Crystal	Symmetry	System	experiment	Method	Remark	Formation enthalpy [eV atom⁻¹]
B2C2InNa	P-3m1	-	-	DFT-PBE	doubtful: it includes the strain energy of another functional's geometry	0.2
INb2Se8	I422	-	-	PET-MAD-S 1.6 (machine-learned potential)	-	-0.7
HfNb3Mo2C3	P3m1	-	-	DFT-PBE	-	-0.5
C2Ge2Si3Zr	R3m	-	-	PET-OMat-S (machine-learned potential)	doubtful: it includes the strain energy of another functional's geometry	0.1
ReS3SeSn	P3m1	-	-	r²SCAN+D3(BJ)	-	-0.2
AgSScTe	Pmm2	-	-	PET-OMAD-S (machine-learned potential)	-	-0.9
AsCa3Sb	Pm-3m	-	-	SevenNet-0 (machine-learned potential)	-	-0.9
HfReSi	P-62m	-	-	revTPSS	doubtful: it includes the strain energy of another functional's geometry	-0.9
AlGa2N3	P3m1	P3m1-ordered, unlike-pair fraction 17%	-	SCAN	doubtful: it includes the strain energy of another functional's geometry	-0.9
ZrSiO4	F-43m	-	ZrSiO4 (zircon, I41/amd): formation enthalpy -2033.4 kJ/mol (298 K)	MACE-MPA-0 (machine-learned potential)	-	-3.1
IrLa2Pd3Si4	P4mm	-	-	DFT-PBE	-	-1.0
AlAs2Br2V	I-4m2	-	-	DFT-PBEsol	doubtful	-0.3
OsSe2	Pnnm	-	OsSe2 (cubic, Pa-3): formation enthalpy -120.1 kJ/mol (298 K)	DFT-PBE	doubtful: it includes the strain energy of another functional's geometry	-0.2
Tl3Cu5O4	C2	-	-	DFT-PBE	doubtful: it includes the strain energy of another functional's geometry	-0.5
MoN2Ti	P-6m2	-	-	DFT-r2SCAN	-	-1.1
HfS8Zr3	P-43m	-	-	DFT-r2SCAN	doubtful: it includes the strain energy of another functional's geometry	-1.6
AgH4O4Sb	P2/m	-	-	vdW-DF2	doubtful: it includes the strain energy of another functional's geometry	-0.9
Th2N2Se	I4/mmm	-	-	DFT-PBEsol	-	-2.0
ZrTi3Si4	Pmmm	-	-	DFT-r2SCAN	doubtful: it includes the strain energy of another functional's geometry	-0.5
Br2SeSi	C2/m	-	-	rev-vdW-DF2	-	-0.2
Co4Cd8C	Fd-3m	-	-	DFT-PBE	-	0.2
K2La2O10Si3	I4/mmm	-	-	MACE-MPA-0 (machine-learned potential)	-	-2.8
Ga2Y	P6/mmm	-	formation enthalpy -204.3 kJ/mol (powder, high-temperature direct synthesis calorimetry)	PET-MAD-S 1.6 (machine-learned potential)	-	-0.8
AsGa3N2Sb2	Cm	-	-	MACE-MPA-0 (machine-learned potential)	-	0.0